First-principles data

LiBO2 in I-42d | DFT (r2SCAN) | calculated minimum vertical gap between the valence and conduction bands: 8.25 eV; vs experiment: LiBO2 (P21/c): optical gap 7.56 eV (vacuum-UV transmission cutoff)
trigonal BaBi2O6 in P-31m, no. 162 | r2SCANh | net magnetic moment μ: 0.00 Bohr magnetons per atom
orthorhombic LaSbTe in Pnma, no. 62 | hybrid DFT (HSE06) | calculated energy band gap: 0.43 eV
cubic SiB4CO6 in F-43m, no. 216 | AFQMC on the volume (against r2SCAN) | relative AFQMC correction to the equilibrium volume: -0.1 %
cubic MnRhBi in F-43m, no. 216 | DFT (r2SCAN) | E_f: -0.20 eV per atom
rhombohedral BaZn5P4 in R3m, no. 160 | r2SCAN+rVV10 | density ρ: 4.92 g cm⁻³ | energy relative to competing phases: 65 meV/atom | atomisation energy per atom: 2.97 eV per atom
tetragonal Sm2Lu2BiSb in I4mm, no. 107 | PBEsol with Hubbard-I f levels | calculated electronic gap Eg in the Hubbard-I treatment, where it is closed or a 4f state defines it: 0.0 eV
triclinic Al3CrO6 in P-1, no. 2 | r2SCAN+U | calculated minimum vertical gap between the valence and conduction bands: 4.00 eV
orthorhombic BaYCuSe3 in Cmcm, no. 63 | DFT (PBE) | mean atomic volume: 26.2 Å3/atom
tetragonal CsCdP in P4/nmm, no. 129 | hybrid DFT (HSE06) | calculated minimum vertical gap between the valence and conduction bands: 1.13 eV
trigonal AgFe3O6 in P-31m, no. 162 | r2SCAN+U | density ρ: 5.07 g cm⁻³ | energy relative to competing phases: 208 meV/atom | DOS at the Fermi level: 0.24 per eV per atom
cubic TmNi2Sn in Fm-3m, no. 225 | DFT (r2SCAN) (remark: 4f moments left out) | net magnetic moment μ: 0.00 Bohr magnetons per atom
NaBa3Ru2O9 in P63/mmc | DFT (r2SCAN) | maximum magnetic moment on an individual atom: 1.17 μ_B | μ0M: 0.00 T | absolute spin polarisation at the Fermi level: 0.0 % | ferromagnetic stabilization energy relative to the lowest competing magnetic order: -21 meV per magnetic atom
RbLiBeF4 in P31c | DFT (r2SCAN) | E_f: -3.33 eV per atom
rhombohedral NiMnS2 in R-3m, no. 166, transition: Curie | r2SCAN linear response | magnon band width W_mag (linear-response method): 197 meV | spin-wave stiffness D from linear response: 759 meV Å²
Ti4AlCO2 in P63/mmc | PBEsol+DMFT at 600 K with a fixed double counting, paramagnetic | paramagnetic DMFT band gap: 0.0 eV | DMFT quasiparticle mass enhancement m*/mb: 1.2 | Sommerfeld coefficient γ per formula unit from DMFT: 14.3 mJ/(mol K²) | largest instantaneous local magnetic moment along one axis from DMFT: 1.61 μ_B | maximum persistent local moment μ_loc (one Cartesian component, paramagnetic DMFT): 0.2 μ_B